diiron nitride (P$\bar{3}$1m) by HSE -> maximum spin magnetic moment on a single atom 3.104 Bohr magnetons [experiment: Fe2N (Pbcn): ordered moment = 0.06 μB (for Fe, average moment per Fe)]
Br$_2$LiO$_4$Sb$_3$ (Amm2), -1% biaxial strain in the (100) plane by GGA-PBEsol -> CBM effective mass 0.56 m_e
Pb$_3$SSe$_2$ (P$\bar{3}$m1) by PET-MAD-S 1.6 (machine-learned potential) -> mean atomic volume 28.6 Å^3/atom
CaYLi2Pb2 (P-3m1) by PET-OMat-S (machine-learned potential) -> formation energy from the elements -0.51 eV atom⁻¹
carbon disulphide (P4$_2$/mnm), at 2 GPa by rVV10 -> mean atomic volume 22.0 Å^3/atom
LaO$_6$Pb$_2$Ta (R$\bar{3}$) by r²SCAN -> arithmetic mean of the Voigt and Reuss shear moduli 40.43 GPa, isotropic Young's modulus in the Voigt–Reuss–Hill (VRH) scheme 107.3 GPa, single-crystal elastic constant C11 165.9 GPa, single-crystal elastic constant C12 99.06 GPa, single-crystal elastic constant C13 66.41 GPa
CdHg$_2$S$_2$Se (R3m), -0.75% biaxial strain in the (0001) plane by HSE -> theoretical minimum direct band gap 0.637 eV, strain energy 1.012 meV atom⁻¹, average in-plane normal stress (+ tensile, − compressive) -0.730 GPa
trigonal PbBeZn₂Se₄ (P3m1) by revPBE0 -> theoretical bandgap 1.75 eV
Ta8Nb3 (C2/m), -1% biaxial strain in the (001) plane by r²SCAN -> mean density of states in a window of roughly ±0.4 eV centred on E$_F$ 1.282 states/eV per atom, strain energy 3.145 meV atom⁻¹, average in-plane normal stress (+ tensile, − compressive) -2.689 GPa
GeTiO4 (C2) by GGA-PBEsol -> ρ 2.478 g/cm³, unit cell dimension a 5.760 Å, lattice parameter b 9.614 Å, c 8.933 Å, avg. NN distance at the Ti site (4 neighbors) 1.804 Å
HgMgTe$_2$ (P6$_3$mc) by GGA-PBEsol -> theoretical minimum direct band gap 0.254 eV
Mg3SnSi2O8 (C2/m), -2% biaxial strain in the (100) plane by evGW0@PBEsol -> theoretical bandgap 3.87 eV
Ba2TiSTe2Se (Immm) by MS-PBEl -> mean atomic volume 31.3 Å^3/atom
Bi$_2$Ga$_3$In$_4$P$_5$ (R3m) by r²SCAN -> formation energy from the elements -0.04 eV atom⁻¹
Cr$_3$Pd$_5$Pt$_2$ (P4/mmm) by r²SCAN -> mean density of states in a window of roughly ±0.2 eV centred on E$_F$ 0.964 states/eV per atom, spin polarization P close to the Fermi level 56.02 %, maximum spin magnetic moment on a single atom 3.304 Bohr magnetons
η-AuSn$_4$ (Ccce) by PET-MAD-S 1.6 (machine-learned potential) -> mean atomic volume 25.6 Å^3/atom [experiment: AuSn4 (Aea2): volume = 24.84 Å³/atom (diffraction)]
Al$_2$C$_2$Cr$_3$Mo (P3m1), +1% biaxial strain in the (10-10) plane, other dimensions held by r²SCAN -> mean distance to the closest neighbouring atom 2.158 Å, shortest Mo nearest-neighbour distance 2.108 Å, longest Mo bond length in the first coordination shell 2.116 Å
Y3RuTl3Ge2 (P-62m) by r²SCAN -> formation energy from the elements -0.50 eV atom⁻¹
Cu$_2$LaO$_4$Y (P$\bar{3}$m1) by r²SCAN (remark: doubtful) -> harmonic mean of the directional hole effective masses 3.001 m_e
ClF$_3$H$_2$Na$_6$ (Cm) by SevenNet-0 (machine-learned potential) -> arithmetic mean of the Voigt and Reuss shear moduli 17.22 GPa, isotropic Young's modulus in the Voigt–Reuss–Hill (VRH) scheme 41.98 GPa, Poisson's ratio (Voigt–Reuss–Hill average) 0.219, longitudinal acoustic velocity (polycrystalline average) 4.756 km s⁻¹, transverse wave speed c$_T$ in a polycrystalline solid 2.852 km s⁻¹, Debye temperature Θ$_D$ from the average sound velocity 379.3 K
thorium nitride fluoride (R$\bar{3}$m) by r²SCAN -> mean atomic volume 15.7 Å^3/atom
C$_{20}$H$_{16}$Br$_2$ (P$\bar{1}$), at 3 GPa by vdW-DF3-opt1 -> CBM effective mass 1.41 m_e
B$_3$N$_2$P (Fmm2), at 1 GPa by rev-vdW-DF2 -> energy at which optical absorption first reaches 10 per micrometre 2.215 eV, optical reflectivity at a wavelength of 589 nm 33.94 %, refractive index n (λ = 589 nm) 3.787, Im(ñ) at 589 nm 0.127, refractive index n (λ = 193 nm) 1.738, Im(ñ) at 193 nm 0.764
FNSiSnSr$_6$ (F$\bar{4}$3m) by HSE -> CBM effective mass 0.08 m_e
Pd$_5$Pt$_3$V$_4$ (C2) by DFT-LDA (remark: doubtful: it includes the strain energy of another functional's geometry) -> formation energy from the elements -0.42 eV atom⁻¹
Cu$_2$GeSb$_2$Sc$_2$Si (P$\bar{4}$m2) by r²SCAN+SOC -> formation energy from the elements -0.43 eV atom⁻¹
O$_4$Sr$_2$Ta (I4/mmm), -1.5% uniaxial strain along [100] by GGA-PBEsol -> mean density of states in a window of roughly ±0.2 eV centred on E$_F$ 0.353 states/eV per atom, strain energy 3.155 meV atom⁻¹, uniaxial normal stress (compression negative) -4.242 GPa
GeSSnTe (Pm), +3% uniaxial strain along [010] by rev-vdW-DF2 -> harmonic mean of the directional hole effective masses 0.209 m_e, strain energy 3.357 meV atom⁻¹, uniaxial normal stress (compression negative) 1.365 GPa
B$_3$O$_{15}$P$_3$PbSr$_2$ (C2), +3% uniaxial strain along [100] by HSEsol -> theoretical minimum direct band gap 6.669 eV
Au4InSn2Sb (I4/mmm) by WC (remark: doubtful: it includes the strain energy of another functional's geometry) -> formation energy from the elements -0.03 eV atom⁻¹
Hg$_6$SSe$_2$Te$_3$ (Pmm2) by PET-OMAD-S (machine-learned potential) -> B$_0$ 45 GPa
Li3ZnSc8Ni4 (I4/mmm) by r²SCAN -> unit cell dimension a 6.405 Å, c 14.04 Å, ρ 3.924 g/cm³, mean distance to the closest neighbouring atom 2.793 Å